Calculated properties

gamma-cesium lead triiodide | HSE06 hybrid DFT | crystallographic density D<sub>x</sub>: 5.038 g cm⁻³ | ⟨d<sub>NN</sub>⟩: 3.340 Å | lattice parameter a: 10.81 Å | lattice parameter b: 4.861 Å | lattice constant c: 18.09 Å | mean nearest-neighbor distance d<sub>NN</sub>(I): 3.214 Å [measured: a = 10.434, b = 4.79, c = 17.761 Å (293 K, diffraction, on the paper's own axes)]
Al<sub>2</sub>In<sub>3</sub>P<sub>5</sub> (Cm), neutral missing In atom (site 2 of 3), supercell size: 30 atoms | r2SCAN meta-GGA | net spin magnetization integrated over the cell: 3 μ_B | largest local magnetic moment (spin contribution): 0.443 μ_B
L21 AlRu<sub>2</sub>Nb, Pb on the Ru site, 1 in every 16 substituted | vdW-DF3-opt1 | N(E) within ~0.4 eV of E<sub>F</sub>: 0.394 states/eV per atom
TlScCs<sub>2</sub>I<sub>6</sub> (R-3), Br on the I site, 1 in every 18 substituted | HSE06 hybrid DFT (remark: doubtful: it includes the strain energy of another functional's geometry) | substitution energy: -0.6 eV
Al<sub>4</sub>Ga<sub>4</sub>N<sub>7</sub>As (Cm), neutral interstitial O atom, pure-element reservoirs, 32-atom supercell | SevenNet-l3i5 (machine-learned potential) | defect formation enthalpy ΔH<sub>f</sub>: -0.9 eV
Zr6CoGa2 (P-62m), Ta substituting for Zr (14-fold site), 16.7% Ta | r²SCAN+SOC | N(E) within ~0.4 eV of E<sub>F</sub>: 0.949 states/eV per atom
VCuGa2 (P4/mmm), neutral C interstitial, 32-atom cell, from the pure elements | HSE06 hybrid DFT (remark: doubtful: it includes the strain energy of another functional's geometry) | defect formation enthalpy ΔH<sub>f</sub>: 1.7 eV
Ni2In-type NiFeGe, (11-20) slab, 8.0 Å thick layer | N12 (remark: not the ground state) | net spin moment: 0.8 μB/atom
PdBaGe<sub>2</sub> (R-3m), (11-20) slab, 6.4 Å thick layer | r2SCAN meta-GGA | E<sub>surf</sub>: 0.7 J m⁻²
GaNi<sub>2</sub>V (I4/mmm), (100) slab, 7.8 Å thick layer | DFT-LDA (remark: doubtful: it includes the strain energy of another functional's geometry) | E<sub>surf</sub>: 2.3 J m⁻²
Sn<sub>2</sub>PdLa<sub>8</sub>, (001) film, ~13 Å thick, indexed on the ordered crystal's axes | r2SCAN meta-GGA | N(E) within ~0.2 eV of E<sub>F</sub>: 0.986 states/eV per atom
cubic hafnium pyrovanadate (Pa-3), As on the O site (next to 2 V), 1 in every 28 substituted | r2SCAN meta-GGA | lattice parameter a: 8.866 Å | mean dopant-site bond length (CN = 2): 2.288 Å | ΔV<sub>atom</sub>/V<sub>atom</sub>: -0.258 %
La<sub>2</sub>MgO<sub>4</sub> (Cmce), (110) slab, 12.5 Å thick layer | DFT-LDA | E<sub>vac</sub> − E<sub>VBM</sub>: 5.0 eV
GaSn<sub>2</sub>CuO<sub>4</sub> (C2/m), (100) slab, 11.3 Å thick layer | r²SCAN+D3(BJ)-ATM | E<sub>surf</sub>: 0.4 J m⁻²
Rh<sub>4</sub>CaP<sub>3</sub> (P4/mmm), neutral missing P atom (8-fold site), supercell size: 32 atoms | rev-vdW-DF2 | N(E) within ~0.4 eV of E<sub>F</sub>: 0.354 states/eV per atom
Sr4ZnIn (P4/mmm), neutral Sr vacancy (4-fold site), 24-atom cell, from the pure elements | HSE06 hybrid DFT (remark: doubtful: it includes the strain energy of another functional's geometry) | defect formation enthalpy ΔH<sub>f</sub>: 1.3 eV
Al<sub>4</sub>Ni<sub>2</sub>CoIr (I4mm), (100) slab, 4.0 Å thick layer | HSE06 hybrid DFT (remark: doubtful: it includes the strain energy of another functional's geometry) | E<sub>surf</sub>: 2.1 J m⁻²
Ru<sub>6</sub>NbTa (I4/mmm), Hf on the Ta site, 1 in every 4 substituted | HSEsol | N(E) within ~0.4 eV of E<sub>F</sub>: 0.895 states/eV per atom
Ag3AsSe4 (Pmn21) | r2SCAN meta-GGA | compression modulus: 37 GPa
Pd<sub>2</sub>MnO<sub>6</sub> (P-31m) | optB86b-vdW+U | computed maximum bandgap in the neighbourhood of the Fermi energy: 1.030 eV | computed electronic gap between occupied and empty levels: 1.030 eV
CdHg2Te3 (I-4m2) | r2SCAN meta-GGA | enthalpy of formation: -0.3 eV/atom
CaS<sub>2</sub>O<sub>6</sub>, Sc on the Ca site in a sheet, 1 in every 4 substituted | DFT-LDA | net spin magnetization integrated over the cell: 1 μ_B | largest local magnetic moment (spin contribution): 0.821 μ_B
Au<sub>2</sub>SiTe<sub>4</sub> (I-42m) | HSE06 hybrid DFT (remark: doubtful: it includes the strain energy of another functional's geometry) | enthalpy of formation: 0.0 eV/atom
Au<sub>2</sub>Ni<sub>7</sub> (P-31m), Pt on the Ni site (next to 6 Au and 6 Ni), 1 in every 21 substituted | HSE06 hybrid DFT (remark: doubtful: it includes the strain energy of another functional's geometry) | substitution energy: 0.1 eV